Calculated properties

Task: estimate the r²SCAN+U+rVV10 result for Hg2In3TiCl6 [C2/m].
Answer: cell volume per atom 28.9 Å^3/atom

Task: estimate the DFT-r2SCAN result for SnPt9Mn2 [P4/mmm].
Answer: cell volume per atom 15.4 Å^3/atom

Task: estimate the DFT-r2SCAN result for CoEuOSe [P6_3mc].
Answer: cell volume per atom 18.7 Å^3/atom

Measurements on Ba2Ge (Pnma) find a volume of 38.42 Å³/atom (diffraction).
Task: estimate the DFT-r2SCAN result for Ba2Ge [Pnma].
Answer: cell volume per atom 39.0 Å^3/atom

Q: What does DFT-r2SCAN give for Sr2Pb2YCu3O8 [Pmna]?
A: The cell volume per atom is 14.3 Å^3/atom.

Task: estimate the DFT-r2SCAN result for Ga4Mg7Sr3 [C2/m].
Answer: cell volume per atom 25.1 Å^3/atom

Task: estimate the DFT-r2SCAN result for Y4MnSn8 [Pmm2].
Answer: cell volume per atom 25.7 Å^3/atom

Task: estimate the r²SCAN+rVV10 result for C10H8Er2N4O14S [C2/c].
Answer: cell volume per atom 10.7 Å^3/atom

Q: What does r²SCAN+rVV10 give for CeTl3Te3 [P2_1/m]?
A: The cell volume per atom is 37.9 Å^3/atom.

Task: estimate the DFT-r2SCAN result for AlInAu2Li4 [P-4m2].
Answer: cell volume per atom 15.8 Å^3/atom

Q: What does DFT-r2SCAN give for GaRhRuNb [I-4m2]?
A: The cell volume per atom is 14.7 Å^3/atom.

Task: estimate the DFT-r2SCAN result for Zn4TlSb3O12 [R3].
Answer: cell volume per atom 12.7 Å^3/atom

Q: What does r²SCAN+rVV10 give for TcAgCl5 [P-1]?
A: The cell volume per atom is 25.6 Å^3/atom.

Task: estimate the DFT-r2SCAN result for IrSbAs [P2_1/c].
Answer: cell volume per atom 19.9 Å^3/atom

Task: estimate the DFT-r2SCAN result for Y5Ni2Au [I4/mcm].
Answer: cell volume per atom 23.5 Å^3/atom

Q: What does DFT-r2SCAN give for V3Zr2Ge4 [P2_1/c]?
A: The cell volume per atom is 15.9 Å^3/atom.

Q: What does DFT-r2SCAN give for Mn3VZr2 [R-3m]?
A: The cell volume per atom is 16.7 Å^3/atom.

Q: What does DFT-r2SCAN give for HgRa3Ge2O8 [P-3m1]?
A: The cell volume per atom is 17.0 Å^3/atom.

As measured, NbF5 (C2/m) has a volume of 14.72 Å³/atom (diffraction).
Q: What does r²SCAN+rVV10 give for NbF5 [C2/m]?
A: The cell volume per atom is 13.3 Å^3/atom.

Q: What does DFT-r2SCAN give for Ag4Mg6Y [P-6m2]?
A: The cell volume per atom is 20.9 Å^3/atom.

Q: What does DFT-r2SCAN give for Cu3Ba [P6_3/mmc]?
A: The cell volume per atom is 21.3 Å^3/atom.

Task: estimate the DFT-r2SCAN result for Ir2Ta [C2/m].
Answer: cell volume per atom 15.3 Å^3/atom

Q: What does DFT-r2SCAN give for YSn3 [Amm2]?
A: The cell volume per atom is 27.0 Å^3/atom.

Task: estimate the DFT-r2SCAN result for ZnAg12Mg3 [P4/mmm].
Answer: cell volume per atom 17.2 Å^3/atom